Calculated properties

Sr$_2$ZrSnO$_6$ [Fm$\bar{3}$m] by DFT-PBE => volume 14.2 Å³ per atom
CdZnO$_2$ [P3m1] by vdW-DF2 => volume 15.5 Å³ per atom
rock-salt tin antimonide [Fm$\bar{3}$m], +2% biaxial strain in the (001) plane by DFT-r2SCAN => volume 30.0 Å³ per atom [measured: unstrained SnSb (Fm-3m): volume 28.79 Å³/atom (diffraction)]
rock-salt BaSe [Fm-3m], at 0.5 GPa by vdW-DF2 => volume 38.9 Å³ per atom [measured: BaSe (Fm-3m) at ambient pressure: volume 35.94 Å³/atom (diffraction)]
gamma-copper(I) chloride, started as R3m by DFT-PBEsol => volume 18.6 Å³ per atom [measured: volume 19.90 Å³/atom (diffraction)]
TaSi$_3$C$_2$Ge$_2$ [Cm] by DFT-PBE => volume 14.4 Å³ per atom
3C-SiC [F-43m], +3% biaxial strain in the (001) plane by DFT-PBE => volume 11.0 Å³ per atom [measured: unstrained SiC (F-43m): volume 10.35 Å³/atom (diffraction)]
SrPb [Cmcm] by WC => volume 35.5 Å³ per atom [measured: volume 35.66 Å³/atom (diffraction)]
Ge$_2$ZrTiO$_6$ [R3m], +1.2% uniaxial strain along [0001] by DFT-PBE => volume 13.8 Å³ per atom
Ga$_2$AlN$_3$ [Cm] by DFT-PBE => volume 11.4 Å³ per atom
MgZn$_4$Se$_5$ [R3m] by SevenNet-l3i5 (machine-learned potential) => volume 24.3 Å³ per atom
RbMg$_2$AsSe [I$\bar{4}$m2] by PET-OMAD-S+D3(BJ) (machine-learned potential) => volume 30.7 Å³ per atom
L12 MnPt$_3$ [Pm$\bar{3}$m] by DFT-PBE => volume 15.1 Å³ per atom [measured: volume 14.80 Å³/atom (diffraction)]
Mo$_2$RuCoSi$_2$ [Pmmm], -1.2% biaxial strain in the (001) plane by DFT-PBE => volume 15.3 Å³ per atom
Cs$_2$VPbI$_6$ [Fm$\bar{3}$m] by PET-OMat-S (machine-learned potential) => volume 44.9 Å³ per atom
MnCo$_3$ [R$\bar{3}$m], -1% biaxial strain in the (0001) plane by SevenNet-0 (machine-learned potential) => volume 10.1 Å³ per atom